According to MACE-MPA-0 (machine-learned potential), La2ZnPtO6 (No. 14) has a cell volume per atom of 13 Å3/atom. At the PET-OMat-S (machine-learned potential) level, BeHgZn3Se5 (C2) (C2 order with 50% unlike pairs) shows a bulk modulus B_0 of 55 GPa. At the PET-OMat-S (machine-learned potential) level, TiCoPtZn (No. 216) (remark: not the ground state) shows a lowest optical phonon frequency at Γ (imaginary shown as negative) of 150.5 1/cm. At the GGA-PBEsol level, L12 TiCo3 (Pm-3m) shows a length of lattice vector a of 3.546 Å, a ρ_calc of 8.364 g cm⁻³, an avg. NN distance r_NN of 2.508 Å, a distance from titanium to the closest atom in its first coordination shell of 2.508 Å and a distance from titanium to the furthest atom in its first coordination sphere of 2.508 Å. Experimentally, it has a = 3.571 Å (diffraction). At the GGA-PBEsol level, TlAt (No. 225) shows an electron effective mass m* of 0.22 m₀. According to vdW-DF3-opt1, Hf4BP3 (No. 221) has a ν (Hill average) of 0.253, a polycrystalline P-wave velocity of 5.328 km s⁻¹, a transverse sound velocity v_t of the polycrystalline aggregate of 3.062 km s⁻¹ and a Debye temperature derived from elastic moduli of 396.4 K. According to MACE-MPA-0 (machine-learned potential), In3Al3P5Sb (P3m1) (+1.5% biaxial strain in the (10-10) plane) has a strain energy of 4.133 meV/atom and a mean biaxial stress (tension positive) of 1.764 GPa. According to r2SCAN meta-GGA, RbInI4O12 (No. 5) ((001) plane strained biaxially by +1%) has an electron effective mass m* of 1.59 m₀. According to GGA-PBEsol, GaBN2 (No. 156) (under biaxial strain of +2% in the (0001) plane, other dimensions fixed) has a lowest optical phonon frequency at Γ (imaginary shown as negative) of 257.4 1/cm, an average ε_∞ of 5.513, a mean long-wavelength refractive index of 2.348 and a birefringence (n_e − n_o) of 0.045. At the PBE0 level, MgSiO3 post-perovskite (Cmcm) shows a strong optical absorption onset E_onset at 10 μm⁻¹ of 8.869 eV, a 589 nm reflectivity of 6.578 %, an optical constant n at 589 nm of 1.690, an imaginary refractive index (589 nm) of 0.000, an optical constant n at 193 nm of 1.802 and an imaginary refractive index (193 nm) of 0.000. When MgSiO3 (clinoenstatite) is measured, the refractive index is 1.66 (at 589 nm, single listed index). According to optB88-vdW, C18H14O2S2 (No. 2) (at 4 gigapascals) has a cell volume per atom of 9 Å3/atom. In the lab, C18H14O2S2 (P-1) at ambient pressure shows a volume of 10.94 Å³/atom (293 K, diffraction). According to DFT-LDA, Hf3Mn2Ag (P4/mmm) (at 15 GPa) has a cell volume per atom of 15 Å3/atom. At the OFR2 level, SnTe (Pnma) shows a median photon energy hν for optical transitions of 2.256 eV. According to HSE06 hybrid DFT, ordered Cu2Zn0.5Cd0.5SiS2Se2 (No. 1) (-0.5% uniaxial deformation along [010]) has a calculated energy gap of 2.0 eV. At the HSE06 hybrid DFT level, Ba2GaVO6 (No. 225) shows a calculated minimum direct energy gap of 2.996 eV. At the GGA-PBEsol level, Sn3ZrO (Pm-3m) shows a mean density of states in a window of roughly ±0.2 eV centred on E_F of 0.479 states/eV per atom, a Hill-averaged shear modulus G_H of 30.44 GPa, a VRH Young's modulus of 82.51 GPa, an elastic tensor component C11 of 136.1 GPa, an elastic tensor component C12 of 74.49 GPa and an elastic tensor component C44 of 30.20 GPa.